Calculated properties

At the DFT-HSE06 level, CdPb2ZnO4 [Imm2] (at 7.5 GPa) shows a mean atomic volume of 15.5 Å^3/atom. At the DFT (LDA) level, N [C222$_{1}$, no. 20] (pressurized to 1 GPa) shows a mean atomic volume of 15.4 Å^3/atom. At the EAM (force field) level, Co2NiCu [P21/m] (+1.5% uniaxial strain along [100]) shows a mean atomic volume of 11.3 Å^3/atom. At the DFT-r2SCAN level, As1 Ga6 Sb5 [C222, no. 21] shows a mean atomic volume of 27.8 Å^3/atom. At the rVV10 level, C$_{3}$H$_{6}$N$_{2}$S [P2$_{1}$/c, no. 14] (pressurized to 2 GPa) shows a mean atomic volume of 8.5 Å^3/atom. Measurements on C3H6N2S (P21/c) at ambient pressure find a volume of 9.55 Å³/atom (120 K, diffraction). According to SevenNet-0 (machine-learned potential), La2 O7 Zr2 [P2$_{1}$, no. 4] has a mean atomic volume of 14.8 Å^3/atom. In the lab, La2 O7 Zr2 (Fd-3m) shows a volume of 14.26 Å³/atom (diffraction). According to HSE06+D3, C$_{20}$H$_{16}$Br$_{2}$ [P$\bar{1}$, no. 2] (under biaxial strain of -0.8% in the (001) plane) has a mean atomic volume of 10.5 Å^3/atom. Measurements on unstrained C20H16Br2 (P-1) find a volume of 10.60 Å³/atom (133 K, diffraction). According to MACE-MPA-0 (machine-learned potential), Ca2 O6 Sr1 U1 [R$\bar{3}$, no. 148] has a mean atomic volume of 16.2 Å^3/atom.